1. C$_{10}$H$_{11}$NTe (space group P$\bar{1}$), at 4 GPa: r2SCAN+D3(BJ) lattice parameter a 6.555 Å, b-axis length 8.208 Å, cell parameter along the c axis 8.336 Å, theoretical density 2.300 g/cm³, ⟨d$_{NN}$⟩ 1.166 Å, minimum first-shell distance around C 1.069 Å [experiment: C10H11NTe (P-1): a = 7.886, b = 8.385, c = 9.336 Å (single crystal, 294 K, single-crystal X-ray diffraction, on the paper's own axes)]
2. Zr$_{4}$Co$_{7}$Ge$_{6}$ (space group Im$\bar{3}$m): GGA-PBEsol lattice parameter a 7.776 Å, theoretical density 8.570 g/cm³, ⟨d$_{NN}$⟩ 2.488 Å
3. Pb$_{3}$Be$_{3}$S$_{2}$Se$_{4}$ (space group Cm): r²SCAN lattice parameter a 15.21 Å, b-axis length 3.840 Å, cell parameter along the c axis 10.34 Å, theoretical density 5.659 g/cm³, ⟨d$_{NN}$⟩ 2.335 Å, interaxial angle β in the conventional cell 91.06 degrees
4. ε-Cu3Sn (space group Pmmn): r²SCAN lattice parameter a 4.287 Å, b-axis length 5.485 Å, cell parameter along the c axis 4.786 Å, theoretical density 9.129 g/cm³, ⟨d$_{NN}$⟩ 2.612 Å [experiment: a = 4.32, b = 5.49, c = 4.74 Å (diffraction, on the paper's own axes), density = 8.9 g/cm³ (orthorhombic Cu3Ti type)]